We ran PBE+D3(BJ) on ordered SnS1.5Se0.5 (P3m1, no. 156) (under 1 GPa) and found that its lattice parameter along the a axis is 3.696 Å, its c-axis length is 11.45 Å, its density is 5.058 g/cm^3, its ⟨dNN⟩ is 2.605 Å, its minimum first-shell distance around Se is 2.685 Å and its longest Se bond length in the first coordination shell is 2.685 Å.

We ran DFT (PBE) on C15 Ni2La (biaxially strained by -0.5% in the (110) plane) and found that its density is 8.528 g/cm^3, its ⟨dNN⟩ is 2.744 Å, its minimum first-shell distance around La is 3.036 Å, its longest La bond length in the first coordination shell is 3.192 Å and its out-of-plane strain normal to (110) is 0.563 %.

When Ga8Te2Se3S3 (P3m1, no. 156) is calculated with DFT (PBE) (remark: doubtful: it includes the strain energy of another functional's geometry), the E_f is -0.50 eV per atom.

When ordered Si3.5Ge1.5C2 (Imm2, no. 44) (biaxially strained by -3.6% in the (001) plane) is calculated with DFT (PBEsol), the longest C bond length in the first coordination shell is 1.916 Å and the out-of-plane strain normal to (001) is 3.586 %.

When WMoO4 (Cm) (at 1 GPa) is calculated with rev-vdW-DF2, the directionally averaged hole effective mass (harmonic mean) is 0.454 mₑ.

We ran DFT (PBEsol) on HfTiSiGe (Pmmm, no. 47) (cell parameters taken from TiNbSiGe) and found that its ⟨dNN⟩ is 2.565 Å and its average distance from the Hf site to its 12 nearest neighbors is 2.871 Å.

When barium calcium titanium oxide (BaCaTi2O6) (P4mm, no. 99) is calculated with DFT (PBE), the elastic stiffness constant C33 is 39.69 GPa, the Hill-averaged Poisson ratio is 0.287, the longitudinal sound speed in the polycrystalline material is 4.995 km s⁻¹, the isotropic aggregate VS is 2.731 km s⁻¹ and the Debye temperature from elastic constants is 385.4 K.

We ran DFT (PBEsol) on ZrSiO4 (P21) (on the lattice of ZrTiO4) and found that its ⟨dNN⟩ is 1.792 Å and its average distance from the Si site to its 7 nearest neighbors is 2.106 Å.

When an ultrathin sheet of BiMnSbS4 is calculated with DFT (PBEsol), the ⟨dNN⟩ is 2.625 Å, the distance between the outermost atomic planes is 9.428 Å, the lattice parameter along the a axis is 3.838 Å and the average distance from the S site to its first coordination shell is 2.675 Å.

When an ultrathin sheet of ordered Sn0.5Ge0.5Se (in-plane εxx = εyy = +4%) is calculated with DFT (PBEsol) (remark: without LO-TO splitting), the highest phonon wavenumber at q = 0 (without LO–TO splitting) is 232 cm-1.

When Ta2C (P-31m) is calculated with WC, the N(E) within ~0.2 eV of EF is 0.370 states/eV per atom.

We ran DFT (PBEsol) on Cd6Se5Te (R3) (+3% uniaxial strain along [0001]) and found that its lattice parameter along the a axis is 7.469 Å, its c-axis length is 21.98 Å, its density is 5.613 g/cm^3, its ⟨dNN⟩ is 2.658 Å, its minimum first-shell distance around Te is 2.789 Å and its longest Te bond length in the first coordination shell is 2.808 Å.

We ran PET-OMAD-S (machine-learned potential) on InGa3Al2P2As4 (P1) and found that its energy relative to the P1 ordering with 50% unlike pairs is 1.251 meV per atom.

We ran DFT (PBEsol) on titanium tantalum niobium oxide (Ti2TaNbO8) (Pm, no. 6) (biaxially strained by +2.4% in the (100) plane) and found that its calculated bandgap is 0.00 eV.

We ran DFT (PBE) on ZrHfGe2O8 (C2/m, no. 12) (uniaxial strain ε = +1% along [010]) and found that its calculated lowest direct bandgap is 1.358 eV.

We ran DFT (LDA) on W3ReS5Se3 (P3m1) (remark: doubtful: it includes the strain energy of another functional's geometry) and found that its E_f is -0.73 eV per atom.

When yttrium orthoaluminate (R-3c, no. 167) is calculated with PET-OMat-S (machine-learned potential) (remark: doubtful: the cell is unstable against strain in DFT), the bulk modulus K is 192 GPa. When YAlO3 (GdFeO3-type perovskite, Pnma) is measured, the bulk modulus is 192 GPa (isothermal, from high-pressure compression).

When γ′-trinickel aluminide is calculated with DFT (r2SCAN), the net magnetic moment μ is 0.22 μB/atom. Experiment gives it a saturation moment per atom of 0.0575 μB (L12).

When monoclinic hafnium oxide is calculated with DFT (PBE), the minimum first-shell distance around O is 2.052 Å and the longest O bond length in the first coordination shell is 2.271 Å.

We ran DFT (PBEsol) on PdPtSbBi (P3m1, no. 156) and found that its mean atomic volume is 21.4 A^3/atom.

When CdHgSeTe (Pmm2, no. 25) (cell parameters taken from HgZnSeTe) is calculated with DFT (PBE) (remark: without LO-TO splitting), the highest phonon wavenumber at q = 0 (without LO–TO splitting) is 194 cm-1.

We ran DFT (PBEsol) on magnesium cobalt telluride (MgCoTe4) (P21/c, no. 14) and found that its N(E) within ~0.4 eV of EF is 0.446 states/eV per atom, its electron spin polarization in an energy window around EF is 15.55 % and its largest local spin magnetic moment μ_spin is 0.589 μ_B.

We ran DFT (r2SCAN) on ordered Ge0.75Si1.25C (Pm, no. 6) (biaxially strained by -1.2% in the (100) plane) (remark: doubtful) and found that its energy difference ΔE with respect to the unstrained lattice is 2.831 meV per atom.

We ran PBE0@PBE on an ultrathin sheet of thallium iodide (in-plane εxx = εyy = +3%) and found that its electron affinity χ is 2.05 eV.

When AgIn intermetallic (P-6m2, no. 187) is calculated with MACE-MPA-0 (machine-learned potential), the mean atomic volume is 21.2 A^3/atom.

We ran DFT (PBE) on sodium cobalt oxide (Pmmn, no. 59) (uniaxial strain ε = +1% along [001]) and found that its net magnetic moment μ is 0.50 μB/atom.

We ran AM05 on scandium copper indium oxide (ScCu2InO4) (C2/m, no. 12) (biaxially strained by -1.5% in the (001) plane) and found that its calculated lowest direct bandgap is 1.386 eV.

We ran rSCAN on yttrium scandium aluminum nitride (YSc2Al3N6) (C2, no. 5) (remark: doubtful: it includes the strain energy of another functional's geometry) and found that its E_f is -1.64 eV per atom.

We ran DFT (PBE) on barium calcium ruthenium oxide (BaCaRu2O6) (P4/mmm, no. 123) and found that its electron spin polarization in an energy window around EF is -4.75 %.

When lithium zinc aluminum antimonide (Li2Zn2AlSb) (R3m, no. 160) (uniaxial strain ε = +1% along [0001]) is calculated with DFT (LDA), the mean atomic volume is 17.6 A^3/atom.

When carobbiite (potassium fluoride) is calculated with PET-OMat-S (machine-learned potential), the mean atomic volume is 19.9 A^3/atom. Measurements on it find a volume of 19.11 Å³/atom (diffraction).

When an ultrathin sheet of Ti2GeO2 is calculated with DFT (PBEsol) (remark: doubtful), the E_vac − EF is 5.29 eV.